Ag3GeSe2S2 (C2) / r2SCAN meta-GGA / largest phonon frequency in the Brillouin zone 355 cm-1 / average phonon frequency ⟨ω⟩ 147 cm-1 / Debye temperature Θ_D based on the mean phonon frequency ⟨ω⟩ 282 K / largest gap in the phonon spectrum 81 cm-1 / zero-point vibrational energy (ZPVE) 27.4 meV per atom / c_v at 298 K 0.305 kJ/(kg K)
NbOCl3 (P-421m) / r2SCAN+rVV10 / largest phonon frequency in the Brillouin zone 941 cm-1 / frequency of the uppermost LO branch as q → 0 869 cm-1 / average phonon frequency ⟨ω⟩ 240 cm-1 / Debye temperature Θ_D based on the mean phonon frequency ⟨ω⟩ 461 K / largest gap in the phonon spectrum 200 cm-1 / zero-point vibrational energy (ZPVE) 44.7 meV per atom
LaNi2B2C (I4/mmm) / r2SCAN meta-GGA / largest phonon frequency in the Brillouin zone 1262 cm-1 / average phonon frequency ⟨ω⟩ 360 cm-1 / Debye temperature Θ_D based on the mean phonon frequency ⟨ω⟩ 691 K / largest gap in the phonon spectrum 406 cm-1 / zero-point vibrational energy (ZPVE) 66.9 meV per atom / c_v at 298 K 0.399 kJ/(kg K) [experiment: Debye temperature = 495 K (calorimetric, specific heat)]
CeBr3 (P63/m) / r2SCAN+U / largest phonon frequency in the Brillouin zone 174 cm-1 / frequency of the uppermost LO branch as q → 0 174 cm-1 / average phonon frequency ⟨ω⟩ 105 cm-1 / Debye temperature Θ_D based on the mean phonon frequency ⟨ω⟩ 202 K / largest gap in the phonon spectrum 0 cm-1 / zero-point vibrational energy (ZPVE) 19.6 meV per atom
wurtz-stannite Cu2CdSnS4 / r2SCAN meta-GGA / largest phonon frequency in the Brillouin zone 359 cm-1 / frequency of the uppermost LO branch as q → 0 359 cm-1 / average phonon frequency ⟨ω⟩ 186 cm-1 / Debye temperature Θ_D based on the mean phonon frequency ⟨ω⟩ 356 K / largest gap in the phonon spectrum 79 cm-1 / zero-point vibrational energy (ZPVE) 34.5 meV per atom
Ag2CuTaS4 (Pmn21) / r2SCAN meta-GGA / largest phonon frequency in the Brillouin zone 431 cm-1 / frequency of the uppermost LO branch as q → 0 431 cm-1 / average phonon frequency ⟨ω⟩ 178 cm-1 / Debye temperature Θ_D based on the mean phonon frequency ⟨ω⟩ 342 K / largest gap in the phonon spectrum 109 cm-1 / zero-point vibrational energy (ZPVE) 33.1 meV per atom
K2HI (Pnma) / r2SCAN+rVV10 / largest phonon frequency in the Brillouin zone 743 cm-1 / frequency of the uppermost LO branch as q → 0 743 cm-1 / average phonon frequency ⟨ω⟩ 220 cm-1 / Debye temperature Θ_D based on the mean phonon frequency ⟨ω⟩ 422 K / largest gap in the phonon spectrum 396 cm-1 / zero-point vibrational energy (ZPVE) 40.9 meV per atom
Li2Ag3PuO6 (C2/m) / r2SCAN meta-GGA / largest phonon frequency in the Brillouin zone 684 cm-1 / frequency of the uppermost LO branch as q → 0 678 cm-1 / average phonon frequency ⟨ω⟩ 295 cm-1 / Debye temperature Θ_D based on the mean phonon frequency ⟨ω⟩ 566 K / largest gap in the phonon spectrum 23 cm-1 / zero-point vibrational energy (ZPVE) 54.8 meV per atom
MoRu3 (Pmm2) / r2SCAN meta-GGA / largest phonon frequency in the Brillouin zone 267 cm-1 / average phonon frequency ⟨ω⟩ 180 cm-1 / Debye temperature Θ_D based on the mean phonon frequency ⟨ω⟩ 346 K / largest gap in the phonon spectrum 0 cm-1 / zero-point vibrational energy (ZPVE) 33.5 meV per atom / c_v at 298 K 0.234 kJ/(kg K)
tongbaite (Cr3C2) / r2SCAN meta-GGA / largest phonon frequency in the Brillouin zone 732 cm-1 / average phonon frequency ⟨ω⟩ 379 cm-1 / Debye temperature Θ_D based on the mean phonon frequency ⟨ω⟩ 728 K / largest gap in the phonon spectrum 19 cm-1 / zero-point vibrational energy (ZPVE) 70.5 meV per atom / c_v at 298 K 0.520 kJ/(kg K)
SrIrV2O8 (P-3m1) / r2SCAN meta-GGA (remark: has imaginary modes; may be too low, without LO-TO splitting) / largest phonon frequency in the Brillouin zone 965 cm-1
Ni2Co3O8 (P-1) / r2SCAN+U (remark: may be too low, without LO-TO splitting) / largest phonon frequency in the Brillouin zone 710 cm-1
Mg2TaMoO6 (R3) / r2SCAN+U / largest phonon frequency in the Brillouin zone 793 cm-1 / frequency of the uppermost LO branch as q → 0 788 cm-1 / average phonon frequency ⟨ω⟩ 376 cm-1 / Debye temperature Θ_D based on the mean phonon frequency ⟨ω⟩ 721 K / largest gap in the phonon spectrum 98 cm-1 / zero-point vibrational energy (ZPVE) 69.9 meV per atom
CuRuTeO6 (C2/c) / r2SCAN meta-GGA (remark: may be too low, without LO-TO splitting) / largest phonon frequency in the Brillouin zone 653 cm-1
Bi2Te3 (P-3m1) / r2SCAN+rVV10 / largest phonon frequency in the Brillouin zone 148 cm-1 / average phonon frequency ⟨ω⟩ 81 cm-1 / Debye temperature Θ_D based on the mean phonon frequency ⟨ω⟩ 156 K / largest gap in the phonon spectrum 0 cm-1 / zero-point vibrational energy (ZPVE) 15.1 meV per atom / c_v at 298 K 0.153 kJ/(kg K) [experiment: Bi2Te3 (R-3m): Debye temperature = 155 K (calorimetric, near 0 K, from T^3 law)]
TlYTe2 (R-3m) / r2SCAN+rVV10 / largest phonon frequency in the Brillouin zone 195 cm-1 / frequency of the uppermost LO branch as q → 0 195 cm-1 / average phonon frequency ⟨ω⟩ 90 cm-1 / Debye temperature Θ_D based on the mean phonon frequency ⟨ω⟩ 172 K / largest gap in the phonon spectrum 0 cm-1 / zero-point vibrational energy (ZPVE) 16.7 meV per atom